Simulation summary

According to r²SCAN, rhombohedral GaBAs2 (#160) has an average volume per atom of 18.1 Å³ per atom.
According to GGA-PBE, Nb3Au (Pm-3n) has an average volume per atom of 17.9 Å³ per atom. In the lab, it shows a volume of 17.73 Å³/atom (diffraction).
At the GGA-PBEsol level, zinc-blende BP (#216) shows an average volume per atom of 11.5 Å³ per atom. In the lab, it shows a volume of 11.68 Å³/atom (diffraction).
According to DFT-LDA, hexagonal Au2AgSn (#187) has a formation energy of -0.01 eV/atom.
At the GGA-PBE level, RbW (Pm-3m) shows an average volume per atom of 26.6 Å³ per atom.
At the GLLB-SC level, rock-salt NaF (remark: doubtful) shows a harmonic mean of the directional hole effective masses of 4.203 m_0.
At the GGA-PBE level, tetragonal Ti2CuIn (#139) shows a computed band-gap energy of 0.00 eV.
At the DFT-LDA level, trigonal Ti2HfCN2 (#156) shows a DOS near E_F (about ±0.2 eV) of 0.356 states/eV per atom.
At the GGA-PBEsol level, cubic CuAg3I4 (#215) shows a K_0 of 37 GPa.
At the DFT-LDA level, cubic K7LiS4 (#215) shows an average volume per atom of 29.2 Å³ per atom.
According to GGA-PBE, γ-TiAl (under uniaxial strain of -1.6% in the [110] direction) has a computed band-gap energy of 0.00 eV. In experiments on unstrained TiAl (phase not stated), the band gap is 0 eV (metallic, no gap).
At the GGA-PBEsol level, cristobalite-type BAsO4 shows a G_H of 40.97 GPa, an E_Hill of 97.40 GPa, an elastic modulus C11 of 113.2 GPa, an elastic modulus C12 of -11.90 GPa and an elastic modulus C13 of 44.60 GPa.